Simulation summary

| formula | space group | case | observed | theory | formation energy [eV atom⁻¹] |
|---|---|---|---|---|---|
| MnRh | Pnma | - | - | r2SCAN meta-GGA | -0.33 |
| CuFeCl6 | P2/m | - | - | r2SCAN+U | -0.78 |
| Ca6Ni8Zn15 | Fm-3m | - | - | r2SCAN meta-GGA | -0.24 |
| zinc-blende MnO | - | - | MnO (cubic, Fm-3m): formation enthalpy = -385 kJ/mol (298 K) | r2SCAN+U | -1.97 |
| BaPdSn2Sb | I4mm | - | - | r2SCAN meta-GGA | -0.71 |
| NaCaSb | P-62m | - | - | r2SCAN meta-GGA | -0.96 |
| TiGeSiO6 | Cc | - | - | HSE06 hybrid DFT | -2.57 |
| K2CN2 | I4/mmm | - | - | r2SCAN+rVV10 | -0.62 |
| β-Si3N4 | - | - | formation enthalpy = -828 kJ/mol (powder, 298.15 K, fluorine combustion calorimetry) | DFT (PBE) | -1.06 |
| Li2CeAs2 | P-3m1 | - | - | DFT (PBE) | -0.99 |
| K2V(CN2)2N | Cmm2 | - | - | r2SCAN meta-GGA | -0.40 |
| Rb2Zn(SeO3)2 | R-3m | - | - | r2SCAN+rVV10 | -1.48 |
| BaThI6 | P-31c | - | - | r2SCAN+rVV10 | -1.59 |
| spinel MnFe2O4 | - | - | formation enthalpy = -1226.3 kJ/mol (298 K) | r2SCAN+U+rVV10 | -1.83 |
| LiCoFeO3 | C2/c | - | - | r2SCAN+U | -1.70 |
| Lu6FeGe2 | P-62m | - | - | r2SCAN meta-GGA | -0.48 |
| GdRhSi | Pnma | - | - | r2SCAN meta-GGA | -1.03 |
| LiCuGe | P63/mmc | - | - | r2SCAN meta-GGA | -0.20 |
| Fe4Co5Ga | R-3m | - | - | r2SCAN meta-GGA | -0.24 |
| LaCo12B6 | R-3m | - | - | r2SCAN meta-GGA | -0.24 |
| Ba3Si4B4O17 | P-1 | - | - | r2SCAN meta-GGA | -2.99 |
| Co2FeAl | F-43m | - | Co2FeAl (alloy, Pm-3m): formation enthalpy = -90 kJ/mol, or -0.2332 eV/atom (298 K, high-temperature direct synthesis calorimetry) | r2SCAN meta-GGA | -0.38 |
| ZrSe | P63/mmc | non-spin-polarized | - | r2SCAN meta-GGA | -1.30 |
| Mg3Ti2B10 | Cmmm | - | - | DFT (PBE) | -0.47 |
| Lu3NCl6 | C2/m | - | - | r2SCAN+rVV10 | -2.48 |
| Sn3S13 | Cm | - | - | r2SCAN meta-GGA | -0.25 |
| Cs2KP | F-43m | - | - | r2SCAN meta-GGA | -0.27 |
| K35F39 | I4/mmm | - | - | r2SCAN+rVV10 | -2.82 |
| ZnAs2 | I4122 | - | ZnAs2 (P21/c): formation enthalpy = -73.61 kJ/mol (emf of a molten-salt cell) | r2SCAN meta-GGA | -0.14 |
| ZnGaAsTe | Pmn21 | - | - | r2SCAN+rVV10 | -0.45 |
| Ca8Mg8Ti3Si5O32 | Pm | - | - | r2SCANh | -3.24 |
| MnCl2 | Pn-3m | - | MnCl2 (CdCl2 type, R-3m): formation enthalpy = -111.6 kcal/mol | r2SCAN+U+rVV10 | -1.45 |